DFT results

EuSiN2 in P21/c, no. 14
functional: r²SCAN
largest local moment: 6.74 μ_B
net magnetization: 1.51 T
energetic preference for ferromagnetism over the lowest-lying alternative ordering: 9 meV per magnetic atom

Ni2Al2Si in P-3m1, (11-20) surface, no spin
functional: r²SCAN
work function: 4.79 eV

Cu3PSe2S2 in Pmn21, no. 31
functional: HSE
calculated bandgap: 1.79 eV

double perovskite WMgSr2O6 in I4/m, no. 87
functional: HSE
calculated lowest direct bandgap: 4.51 eV
lab value: optical gap 3.6 eV (at room temperature, from the onset of optical absorption)

CrAg2O4 in Fddd, no. 70, (0 0 1) face, no spin
functional: r²SCAN
surface energy γ: 0.32 J/m²

Sc15GdBa16O40 in Pm, no. 6
functional: r²SCAN
remark: the magnetic order is undecided
largest local moment: 6.77 μ_B
net magnetization: 0.07 T
energetic preference for ferromagnetism over the lowest-lying alternative ordering: 0.0 meV per magnetic atom

Sr2N in P63mc, no. 186
functional: r2SCAN+rVV10
E_f: -0.72 eV per atom

Zr3SiC2 in P63/mmc, no. 194, (0001) face
functional: r²SCAN
surface energy γ: 2.22 J/m²